Formula	Symmetry	System	Method	Remark	Result	expt.
CeGa₂Al₂	I4/mmm	-	DFT (PBE)	-	V/N 19.8 Å³/atom	-
RbKRe₄As₄	C2/m	-	DFT-LDA	-	V/N 21.3 Å³/atom	-
In2TeSe	-	sheet	DFT (PBE)	-	a-axis length 4.238 Å; avg. NN distance rNN 2.779 Å; thickness d from the bottommost to the topmost atom 5.472 Å	-
CdZnSSe	P3m1	-	Stillinger-Weber (force field)	without LO-TO splitting	highest phonon wavenumber at q = 0 (without LO–TO splitting) 424 cm-1	-
Cs₂HfS₃	P2₁/m	-2.25% uniaxial strain parallel to [001]	GLLB-SC	-	effective mass of electrons 0.82 mₑ	-
ZrSi₂O₆	C222	biaxially strained by -3% in the (100) plane	rigid-ion Morse (force field)	-	E_strain 13.70 meV/atom; mean biaxial stress (tension positive) -3.995 GPa	-
SnGa₄Te₇	P-3m1	using the GeGa₄Te₇ cell parameters	PBE+D3	-	DOS within ~0.4 eV of EF 0.422 states/eV per atom	-
TaSiCSn	Pmm2	under 10 GPa pressure	PET-MAD-S 1.6 (machine-learned potential)	-	V/N 15.7 Å³/atom	-
BiSbTe₃	Cm	-	MACE-MPA-0 (machine-learned potential)	doubtful: it includes the strain energy of another functional's geometry	enthalpy of formation -0.13 eV/atom	-
magnesium metastannate	P4mm	-	DFT-LDA	-	lowest optical-branch frequency at the BZ center (negative for an imaginary mode) -138.8 cm-1; mean high-frequency relative permittivity 4.159; n∞ (orientational average) 2.039	-
manganese telluride	P6₃/mmc	-	DFT (PBEsol)	-	V/N 21.5 Å³/atom	volume 25.20 Å³/atom (diffraction)
Mg₂Zn₃O₅	R-3m	under 9 GPa pressure	r2SCAN meta-GGA	-	hole conductivity effective mass (directional harmonic mean) 1.226 mₑ	-